First-principles data

Task: estimate the r2SCAN meta-GGA result for BaHf<sub>2</sub>Sn<sub>4</sub> (space group #139).
Answer: formation energy per atom -0.28 eV atom⁻¹

Q: What does G0W0 from r2SCAN give for Hg<sub>5</sub>S<sub>4</sub>O<sub>14</sub> (space group #5)?
A: The computed difference between the direct and fundamental G0W0 band gaps without excitonic effects is 0.08 eV.

Task: estimate the r2SCAN meta-GGA result for the NdCrOS<sub>2</sub>(001) surface (space group #12) (remark: may be polar).
Answer: surface formation energy 1.17 J m-2

When MgTe (F-43m) is measured, the band gap is 3.6 eV.
Q: What does G0W0 with spin-orbit coupling give for NiAs-type magnesium telluride (space group #194)?
A: The computed energy gap is 1.84 eV.

Task: estimate the r2SCAN+rVV10 result for the ZnCo<sub>2</sub>Se<sub>4</sub>(101) surface (space group #12) (spin-restricted).
Answer: work function φ 5.10 eV

Q: What does r2SCAN+rVV10 give for RbInTe2 (space group I4/mcm)?
A: The lowest optical phonon frequency at Γ is 49 cm⁻¹ and the top of the phonon spectrum at Γ with the LO–TO correction applied is 188 cm⁻¹.

Task: estimate the r2SCAN+rVV10 result for Pb<sub>3</sub>GeTe<sub>4</sub> (space group #217).
Answer: formation energy per atom -0.34 eV atom⁻¹

Task: estimate the r2SCAN+rVV10 result for ordered WAs<sub>2</sub>Te<sub>1.5</sub>Se<sub>0.5</sub> (space group #6).
Answer: shear modulus G 26 GPa and Young's modulus (Y) 63 GPa

Q: What does HSE06 hybrid DFT give for CsMgF3 (space group Pm-3m)?
A: The lowest optical phonon frequency at Γ is 149 cm⁻¹ and the frequency of the highest optical mode at q = 0 neglecting LO–TO splitting is 298 cm⁻¹.

Q: What does r2SCAN meta-GGA give for BeGa<sub>2</sub>ThN<sub>4</sub> (space group #152) (remark: without LO-TO splitting)?
A: The highest-frequency Γ mode without LO–TO splitting is 771 cm⁻¹.

Q: What does HSE06 hybrid DFT give for KNaLiAs (space group #164)?
A: The computed energy gap is 0.97 eV.

Q: What does GGA-PBEsol give for Sr<sub>6</sub>NiIn<sub>2</sub> (space group #189)?
A: The shear modulus G is 10 GPa and the Young's modulus (Y) is 25 GPa.

Q: What does r2SCAN meta-GGA give for Pt5InBi (space group P4/mmm)?
A: The incompressibility is 170 GPa.

Task: estimate the r2SCAN meta-GGA result for sodium aurate (space group #12).
Answer: formation energy per atom -0.90 eV atom⁻¹

Q: What does r2SCANh give for Ba<sub>2</sub>CuTaO<sub>6</sub> (space group #225)?
A: The E<sub>g</sub> (r2SCANh) is 1.74 eV and the difference between the direct and fundamental band gaps (r2SCANh) is 0.07 eV.

Task: estimate the r2SCAN, Reuss's bound at 300 K result for post-perovskite CaPtO<sub>3</sub>.
Answer: Reuss bulk modulus K<sub>R</sub> at 300 K (r2SCAN) 160.2 GPa

Q: What does r2SCAN with the coupling to phonons give for A7 elemental phosphorus?
A: The linear specific heat coefficient γ<sub>el</sub> (r2SCAN, incl. any SOC correction) is 0.48 mJ/(mol K²).

Experimentally, WO3 (P21/c) has a density of 7.27 g/cm³ and a cohesive energy of 2439.8 kJ/mol (atomisation enthalpy at 298 K).
Task: estimate the r2SCAN meta-GGA result for tungstia (space group #217).
Answer: density 6.91 g/cm3, signed distance to the hull of all other phases (positive above) -44 meV per atom and cohesive energy 6.43 eV atom⁻¹

Task: estimate the r2SCAN meta-GGA result for WB6O12 (space group R-3) (temperature: 300).
Answer: r2SCAN Boltzmann-transport lattice thermal conductivity κ<sub>l</sub> along the best-conducting direction at 300 K 3.52 W/(m·K), r2SCAN-BTE orientationally averaged lattice thermal conductivity at 300 K in the isotopically pure limit 2.12 W/(m·K), proportion of heat-carrying phonon scattering due to four-phonon interactions in an r2SCAN BTE calculation at 300 K 24.8 %, mean free path above which phonons carry half of the heat at 300 K (Boltzmann transport, r²SCAN) 2.7 nm, BTE-calculated LTC along the a axis at 300 K using r2SCAN 1.35 W/(m·K) and lattice contribution to the thermal conductivity along b at 300 K (Boltzmann transport, r2SCAN meta-GGA) 1.35 W/(m·K)

Q: What does r2SCAN meta-GGA give for Sc3Pt4Zn (space group P4/mmm)?
A: The v<sub>F</sub> (rms) is 7.25 10⁵ m/s, the Drude plasma frequency for E ∥ a is 6.58 eV, the plasma frequency ω<sub>p</sub> along b is 6.58 eV and the plasma energy along the c direction is 2.74 eV.

Task: estimate the r2SCAN meta-GGA result for the Tl<sub>2</sub>Mg<sub>2</sub>(SO<sub>4</sub>)<sub>3</sub>(110) surface (space group #198) (remark: may be polar).
Answer: surface formation energy 0.69 J m-2

Task: estimate the r2SCAN meta-GGA result for BaSrHgSn (space group #216).
Answer: computed energy gap 0.32 eV

Task: estimate the TASK result for BeSiSb2 (space group Pmma).
Answer: computed smallest vertical gap minus fundamental gap at the TASK level 0.00 eV

Q: What does r2SCAN+rVV10 give for Zr<sub>11</sub>Sn<sub>2</sub>Te<sub>3</sub> (space group #22)?
A: The cell volume per atom is 22.3 Å^3/atom.